Within DFT-r2SCAN, MgHgS2 (space group I-42d) is found to have a volume of 24.2 Å³/atom. Within SevenNet-l3i5 (machine-learned potential), Cs$_{5}$HBr$_{3}$F (space group Cm) is found to have a volume of 43.0 Å³/atom. Within DFT-PBEsol, TiNbAl (space group Imm2) is found to have a volume of 16.5 Å³/atom. MgScInZn (space group Pmmm) was studied in HSE12s, where its volume equals 20.4 Å³/atom. Within HSE03+SOC, MgPt$_{6}$Ga (space group P4/mmm) is found to have a volume of 14.9 Å³/atom. FrAuS (space group Cmcm) was studied in r2SCAN+rVV10, where its volume equals 34.0 Å³/atom. BeHgSn$_{2}$As$_{4}$ (space group I$\bar{4}$2m) was studied in HSEsol, where its volume equals 24.3 Å³/atom. Mg$_{6}$ZrS$_{8}$ (space group Fm$\bar{3}$m) was studied in DFT-PBEsol, where its volume equals 18.6 Å³/atom. Within DFT-r2SCAN, AgCuSc2Se4 (space group I-42m) (+0.75% uniaxial strain along [001]) is found to have a volume of 25.8 Å³/atom. BaCaN$_{12}$ (space group Pm) was studied in DFT-r2SCAN, where its volume equals 14.6 Å³/atom. Ir$_{2}$CuAl$_{6}$ (space group P$\bar{3}$m1) was studied in optB88-vdW, where its volume equals 17.0 Å³/atom. Al$_{2}$TeSe$_{4}$ (space group I4/m) was studied in PBEsol+D3(BJ), where its volume equals 23.3 Å³/atom. Within HSEsol, SiC (silicon carbide) (space group P3m1) (+1.5% biaxial strain in the (11-20) plane) is found to have a volume of 10.4 Å³/atom. When unstrained SiC (51-layer polytype, R3m) is measured, the volume is 10.34 Å³/atom (diffraction). tetragonal Ag₂MgSiTe₄ (space group I-42m) was studied in DFT-HSE06, where its volume equals 31.3 Å³/atom. Within DFT-PBEsol, CsSbO$_{2}$ (space group C2/c) is found to have a volume of 23.4 Å³/atom. CaAl$_{2}$P$_{2}$ (space group R$\bar{3}$m) was studied in SevenNet-0 (machine-learned potential), where its volume equals 21.6 Å³/atom. Within DFT-HSE06, FeCoB$_{2}$ (space group Imm2) (remark: doubtful: a missing or small moment may come from starting with too little spin, or none) is found to have a volume of 8.1 Å³/atom. Within DFT-PBEsol, Sr$_{2}$MgAs$_{2}$ (space group Cmc2$_{1}$) is found to have a volume of 28.0 Å³/atom. Within DFT-r2SCAN, AgTi$_{5}$ (space group P$\bar{6}$m2) is found to have a volume of 17.3 Å³/atom. LaSi$_{2}$ (lanthanum disilicide) (space group P6/mmm) was studied in DFT (LDA), where its volume equals 20.6 Å³/atom. Ca$_{2}$AgSn (space group Fm$\bar{3}$m) was studied in PET-OMAD-S (machine-learned potential), where its volume equals 25.5 Å³/atom. ScIn$_{4}$N$_{5}$ (space group I$\bar{4}$m2) was studied in DFT-r2SCAN, where its volume equals 15.4 Å³/atom. B19 TiPd (space group Pmma) was studied in DFT-PBEsol, where its volume equals 15.1 Å³/atom. Measurements on TiPd (Pm-3m) find a volume of 16.08 Å³/atom (diffraction). Within DFT-r2SCAN, La2EuCaMg2 (space group I4/mmm) is found to have a volume of 35.3 Å³/atom. Within DFT-HSE06, Sc$_{5}$BN$_{6}$ (space group P2/m) is found to have a volume of 10.6 Å³/atom. Within DFT-PBEsol, AlB$_{3}$Sb$_{3}$As (space group Cm) is found to have a volume of 19.1 Å³/atom. Within DFT-r2SCAN, Ge3N4 (space group P31c) (+2.4% biaxial strain in the (11-20) plane) is found to have a volume of 12.8 Å³/atom. YLuH4S4Cl2 (space group Pm) was studied in DFT-PBEsol, where its volume equals 17.5 Å³/atom. Zn$_{4}$STe$_{3}$ (space group Cm) was studied in optB88-vdW, where its volume equals 26.6 Å³/atom. V5Pb (space group Cmmm) was studied in PET-OMat-S (machine-learned potential), where its volume equals 15.1 Å³/atom. Mo$_{3}$Ru (space group Immm) was studied in r2SCAN+SOC, where its volume equals 15.2 Å³/atom. gray tin (tin) (+0.5% biaxial strain in the (110) plane) was studied in PET-OMat-S (machine-learned potential), where its volume equals 37.1 Å³/atom. When unstrained Sn (Fd-3m) is measured, the volume is 34.19 Å³/atom (diffraction).